Calculated properties

[HSE06] CrB-type HfPt (remark: doubtful: it includes the strain energy of another functional's geometry): ΔH_f = -1.3 eV atom⁻¹; vs lab value: formation enthalpy -226 kJ/mol (experimental value quoted from Gachon et al.)
[HISS] Zr₂Tl (I4/mmm, tetragonal): V/N = 23 A^3/atom
[r2SCAN] MgCoMn₃O₈ (P6₃mc, hexagonal) (remark: not the ground state): Hill-averaged shear modulus G_H = 76.90 GPa, VRH-averaged elastic modulus E = 200.1 GPa, C11 = 345.7 GPa, C12 = 131.4 GPa, C13 = 101.4 GPa, C33 = 208.2 GPa
[HSE06] Ga₃Al₂P₂Sb₃ (R3m, rhombohedral) (remark: doubtful: it includes the strain energy of another functional's geometry): ΔH_f = -0.3 eV atom⁻¹
[WC] BaCaCuAg (Amm2, orthorhombic) (remark: doubtful: it includes the strain energy of another functional's geometry): ΔH_f = -0.1 eV atom⁻¹
[PBEsol] WCuAl (Imma): softest optical mode frequency at q = 0 (negative if unstable) = 109.1 cm^-1, EPC constant λ = 0.258, conduction-electron mean free path at room temperature = 7.643 nm
[HSE06] Na₄Mg₂Zn₂Sb₃As (Fmm2, orthorhombic): mean interatomic distance between antimony and its 8 nearest neighbouring atoms = 2.986 Å
[CHGNet 0.3.0 (machine-learned potential)] CaMnSe₂O₈ (C2/m, monoclinic): Hill-averaged shear modulus G_H = 18.33 GPa, VRH-averaged elastic modulus E = 47.60 GPa, ν_VRH = 0.298, v_L (polycrystal) = 4.241 km s⁻¹, isotropic aggregate V_S = 2.274 km s⁻¹, Θ_D (elastic) = 307.5 K
[PBEsol] Nb₂O₅ (C2/m, monoclinic), +0.8% axial strain in the [100] direction: ε(0) = 30; vs lab value: unstrained Nb2O5 (amorphous): static permittivity 41.4 (ac value)
[B3LYP] In3AlPAs3 (Pmm2), at 4 GPa (remark: without LO-TO splitting): ω_max(Γ) = 392 cm^-1
[r²SCAN+D3(BJ)] HfZr₂S₂Se₂Te₂ (Cm, monoclinic): calculated density = 5.747 g/cm³, avg. NN distance r_NN = 2.654 Å, cell parameter a = 14.91 Å, unit-cell parameter b = 3.778 Å, c-axis lattice parameter = 8.972 Å, ∠(a, c) of the conventional cell = 106.6 deg
[r2SCAN] wurtzite ZnS (P63mc), +0.75% shear strain between [0001] and [1-100]: softest optical mode frequency at q = 0 (negative if unstable) = 71.90 cm^-1, mean electronic dielectric constant ε_∞ = 5.381, polarization-averaged long-wavelength refractive index = 2.320; vs lab value: unstrained ZnS (phase not stated): electronic permittivity 5.13 (square of refractive index), refractive index 2.4 (Ag-activated)
[r2SCAN] LaYPt₂ (Amm2, orthorhombic), (001) plane strained biaxially by +0.8%: longest Y bond length in the first coordination shell = 3.079 Å, perpendicular strain ε_⊥ along the (001) normal = -0.844 %
[HSE12] PbFeO₃ (Pm3̄m, cubic): V/N = 12 A^3/atom
[HISS] ScRhNiCu (F4̄3m, cubic): calculated energy band gap = 0.0 eV
[LDA] BaCaSbF (P4/nmm): calculated minimum direct band gap = 1.277 eV